With DFT (r2SCAN), we obtain for Ir$_{2}$AgSn (space group Fm$\bar{3}$m) a ΔH$_{f}$ of 0.16 eV per atom.
With r²SCAN+U+rVV10, we obtain for Lu2Cu2O5 (space group Pna21) a mass density of 8.33 g/cm³ and an energy above the lowest-energy combination of other phases of 22 meV/atom.
Calculations on Na$_{2}$SiB$_{3}$ (space group R$\bar{3}$m) with r²SCAN+rVV10, for its lowest face yield a surface energy γ of 0.38 J m-2 and an ionisation energy (IE) for this crystal face of 2.74 eV.
With DFT (r2SCAN), we obtain for CoBO$_{3}$ (space group R$\bar{3}$c) a ΔH$_{f}$ of -1.89 eV per atom.
Calculations on CoRhGe$_{2}$ (space group Pmn2$_{1}$) with DFT (LDA) yield a mass density of 9.40 g/cm³ and a density of states at the Fermi level of 0.61 per eV per atom.
Calculations on Ta$_{3}$Pt$_{2}$B$_{4}$ (space group Immm) with DFT (r2SCAN) yield a ΔH$_{f}$ of -0.76 eV per atom.
With DFT (PBEsol), we obtain for Sc$_{6}$B$_{8}$NF (space group P3m1) a weighted surface energy of the Wulff shape of 1.11 J m-2, an area fraction of the dominant facet family in the Wulff shape of 70 %, a flatness of the Wulff polyhedron of 4.72, an elongation ratio of the Wulff shape of 1, an ECS sphericity of 0.64 and an energy of formation of a 5 nm nanocrystal of -1.103 eV per atom.
With hybrid DFT (HSE06), we obtain for Nd$_{2}$Ti$_{2}$O$_{7}$ pyrochlore (remark: 4f levels left out) a calculated minimum vertical gap between the valence and conduction bands of 4.51 eV.
Calculations on LiNi4Co4Ga3O16 (space group P-4m2) with DFT (r2SCAN) yield a site magnetic moment (max.) of 1.33 μB and an absolute spin polarisation at the Fermi level of 0.00 %.
With hybrid DFT (HSE06), we obtain for Mg$_{2}$CdS$_{3}$ (space group Cmc2$_{1}$) a calculated minimum vertical gap between the valence and conduction bands of 3.75 eV and a calculated band gap with SOC of 3.73 eV.
Calculations on Mg$_{5}$Ta$_{4}$O$_{15}$ (space group P3) with DD-RSH-CAM with spin-orbit coupling yield a calculated bandgap of 6.69 eV.
With DFT (r2SCAN), we obtain for Ti$_{3}$Ni (space group P4$_{2}$/nbc) a mass density of 5.45 g/cm³, an energy above the lowest-energy combination of other phases of 39 meV/atom, an atomization energy per atom of 4.85 eV per atom and a density of states at the Fermi level of 0.92 per eV per atom.
Calculations on KW$_{19}$N$_{30}$ (space group Amm2) with DFT (r2SCAN) yield an average volume per atom of 11.8 A^3/atom.
Calculations on the (110) surface plane of K$_{3}$LuF$_{6}$ (space group Ia$\bar{3}$) with DFT (r2SCAN) yield a surface formation energy of 0.40 J m-2.
Experiment gives Ge (P43212) a volume of 20.45 Å³/atom (diffraction). Calculations on ST12 Ge with DFT (r2SCAN) yield an average volume per atom of 20.9 A^3/atom.
Calculations on LaSc$_{4}$GeN$_{3}$ (space group Cmcm) with DFT (r2SCAN) yield a rigidity modulus of 76 GPa and a modulus of elasticity of 186 GPa.
Calculations on ScSF (space group P4$_{2}$/mmc) with DFT (r2SCAN) yield a magnetic moment per atom of 0.00 μB per atom.
Calculations on the (011) surface plane of CuCr$_{2}$O$_{6}$(OH)$_{2}$ (space group P2$_{1}$/c) with r²SCAN+U+rVV10 yield a surface formation energy of 0.22 J m-2.
With DFT (PBEsol), we obtain for Sc$_{2}$CF (space group I4$_{1}$/amd) a calculated bandgap of 0.00 eV.
With r²SCAN+D4, we obtain for Nb$_{4}$Te$_{3}$Br$_{5}$ (space group P1) an E$_{exf}$ per unit area of 12.7 meV/Å².
Experimentally, SrZrO3 (Pm-3m) has a density of 5.48 g/cm³ (cubic, theoretical (X-ray) density). Calculations on cubic perovskite SrZrO$_{3}$ with DFT (r2SCAN) yield a mass density of 5.28 g/cm³, an energy above the lowest-energy combination of other phases of 51 meV/atom and an atomization energy per atom of 6.73 eV per atom.
Calculations on the (201) surface plane of ScMnB$_{2}$ (space group Pnma) with DFT (r2SCAN) yield a surface formation energy of 2.44 J m-2.
With DFT (r2SCAN), we obtain for LaZr$_{3}$N$_{5}$ (space group C2/m) a ΔH$_{f}$ of -1.81 eV per atom.
Calculations on the point defect B$_\text{C}$ in RbSc(CO$_{3}$)$_{2}$ (space group R$\bar{3}$) with the study of a defect (r²SCAN, against HSE06's band edges, with one trapped carrier's self-interaction removed) yield a dopant defect formation energy with E$_{F}$ at the centre of the gap of 0.02 eV.
As measured, SnNb2O6 (C2/c) has a band gap of 2.4 eV. With DD-RSH-CAM with spin-orbit coupling, we obtain for foordite (SnNb$_{2}$O$_{6}$) a calculated bandgap of 2.82 eV.
With r²SCAN+rVV10, we obtain for Cu$_{3}$Al$_{5}$As$_{2}$Se$_{6}$ (space group I2$_{1}$3) an average volume per atom of 21.7 A^3/atom.
Calculations on KAlSb$_{4}$ (space group Pnma) with hybrid DFT (HSE06) yield a calculated minimum vertical gap between the valence and conduction bands of 0.76 eV, a calculated band gap with SOC of 0.68 eV, a mass density of 4.56 g/cm³ and an energy above the lowest-energy combination of other phases of -29 meV/atom.
Experimentally, Tl2SiF6 (Fm-3m) has a density of 5.72 g/cm³. Calculations on Tl$_{2}$SiF$_{6}$ (space group R$\bar{3}$m) with DFT (r2SCAN) yield a mass density of 6.36 g/cm³ and an atomization energy per atom of 4.44 eV per atom.
With DFT (r2SCAN), we obtain for ScGa$_{2}$Al (space group P$\bar{3}$m1) a bulk elastic modulus of 87 GPa.
Calculations on Ca$_{2}$Y$_{2}$HfSi$_{3}$O$_{13}$ (space group P$\bar{1}$) with hybrid DFT (HSE06) yield a calculated minimum vertical gap between the valence and conduction bands of 5.71 eV.
Calculations on CrSn$_{6}$Ge$_{6}$Te$_{13}$ (space group P1) with DFT (r2SCAN) yield a rigidity modulus of 15 GPa and a modulus of elasticity of 38 GPa.
Calculations on Mg$_{3}$HfSn$_{4}$I$_{18}$ (space group P3) with hybrid DFT (HSE06) yield an average volume per atom of 43.5 A^3/atom.